BaInGeH (space group P3m1) by r2SCAN meta-GGA → atomic volume 24 Å^3/atom
monoclinic V$_2$SnBaO$_8$ (space group C2/m) by r2SCAN meta-GGA → atomic volume 16 Å^3/atom
BaPtAu2 (space group Cmcm) by GGA-PBE → atomic volume 25 Å^3/atom
orthorhombic PdTiP (space group Pnma) by r2SCAN meta-GGA → atomic volume 14 Å^3/atom
monoclinic As$_2$P$_2$S$_4$ (space group C2/c) by r2SCAN meta-GGA → atomic volume 26 Å^3/atom
trigonal PbSiTeO$_6$ (space group P312) by HSE06 hybrid DFT → atomic volume 13 Å^3/atom
MoO3 (space group Ima2) by r²SCAN+rVV10 → atomic volume 13 Å^3/atom; vs measured: MoO3 (Pnma): volume 12.69 Å³/atom (diffraction)
Li4Pb7 (space group Immm) by GGA-PBE → atomic volume 26 Å^3/atom
orthorhombic Ag$_{10}$Te$_4$Br$_3$ (space group Cmcm) by r2SCAN meta-GGA → atomic volume 25 Å^3/atom; vs measured: volume 24.45 Å³/atom (293 K, diffraction)
rhombohedral Ni$_2$H (space group R3m) by r2SCAN meta-GGA → atomic volume 8 Å^3/atom
NaCaTaS4 (space group Pnma) by r²SCAN+rVV10 → atomic volume 26 Å^3/atom
orthorhombic VO$_3$H$_2$ (space group Amm2) by r²SCAN+D4 → atomic volume 8 Å^3/atom
tetragonal Au$_2$CdSe$_4$ (space group P$\bar{4}$) by r²SCAN+rVV10 → atomic volume 26 Å^3/atom
cubic LuRbCs$_2$F$_6$ (space group Fm$\bar{3}$m) by r²SCAN+rVV10 → atomic volume 21 Å^3/atom
chalcopyrite MgSiP$_2$ by r2SCAN meta-GGA → atomic volume 21 Å^3/atom; vs measured: volume 20.65 Å³/atom (diffraction)
hexagonal Sn$_3$Sc$_5$ (space group P6$_3$/mcm) by r2SCAN meta-GGA → atomic volume 23 Å^3/atom; vs measured: volume 22.85 Å³/atom (diffraction)
hexagonal Y$_2$CI (space group P6$_3$/mmc) by GGA-PBE → atomic volume 23 Å^3/atom
orthorhombic LiCl$_3$ (space group Pnma) by r2SCAN meta-GGA → atomic volume 26 Å^3/atom
tetragonal CuGeP$_2$ (space group P$\bar{4}$m2) by r²SCAN+rVV10 → atomic volume 18 Å^3/atom
tetragonal AlLiSiS$_4$ (space group I$\bar{4}$) by r²SCANh → atomic volume 21 Å^3/atom
cubic IrCoP (space group F$\bar{4}$3m) by r2SCAN meta-GGA → atomic volume 13 Å^3/atom
RbCaI3 (space group Pnma) by r²SCAN+rVV10 → atomic volume 41 Å^3/atom
tetragonal AlPt$_5$P (space group P4/mmm) by r2SCAN meta-GGA → atomic volume 15 Å^3/atom
hexagonal Rh$_3$Ru$_2$ReLi$_2$ (space group P$\bar{6}$m2) by r2SCAN meta-GGA → atomic volume 14 Å^3/atom